Simulation summary

1. Zn$_{2}$(OH)$_{4}$·3H$_{2}$O [C2]: r²SCAN+rVV10 calculated density 2.82 g/cm³, energy above the convex hull of competing phases 34 meV atom⁻¹, E$_{coh}$ 3.62 eV per atom
2. K$_{3}$TaS$_{4}$ [I-43m], gap: G0W0: the Bethe-Salpeter equation (on r²SCAN's bands) BSE binding energy of the lowest singlet exciton 1.022 eV, splitting between the lowest singlet and the lowest bright exciton 181 meV, total oscillator strength density of the lowest-lying bright exciton 1.77 per nm³, oscillator strength f of the lowest-energy bright exciton, maximized over light polarization 1.8 per nm³, singlet–triplet exchange splitting of the lowest exciton 260.7 meV
3. NaMgSb [P4/nmm]: GGA-PBE V/N 27.9 Å3/atom [experiment: volume = 27.57 Å³/atom (diffraction)]
4. H$_{2}$Si$_{2}$CO$_{3}$ [P2$_{1}$]: HSE calculated minimum direct band gap 7.55 eV, calculated density 2.10 g/cm³, energy above the convex hull of competing phases 36 meV atom⁻¹
5. NbMoBC [Cmcm]: GGA-PBE modulus of elasticity in shear 196 GPa, elastic modulus 483 GPa
6. Ca2FePdO4 [I4/mmm]: r²SCAN calculated density 5.15 g/cm³, E$_{coh}$ 5.15 eV per atom
7. InGaS$_{3}$ [Cmc2$_{1}$]: GGA-PBE V/N 25.4 Å3/atom
8. LiCuMoO4 [I-4]: r²SCAN formation energy -1.81 eV per atom
9. CaHfO$_{2}$(OH)$_{2}$ [Pnc2], spin polarisation off: r²SCAN+rVV10 bulk modulus K 131 GPa
10. Li$_{3}$BaCuSe$_{3}$ [Pmma]: r²SCAN+rVV10, from the elastic constants longitudinal sound velocity v$_{l}$ (polycrystalline average) 4.21 km s⁻¹, transverse elastic wave velocity v$_{t}$ of the polycrystalline material 2.42 km s⁻¹, θ$_{D}$ from the elastic constants C$_{ij}$ 292 K
11. SrGa$_{2}$Ge$_{4}$ [Cmcm]: r²SCAN magnetic moment per atom 0.00 μ_B/atom
12. WMoO6 [Pmc21], compare: mixture: DFT-LDA calculated E$_{g}$ (LDA) 1.21 eV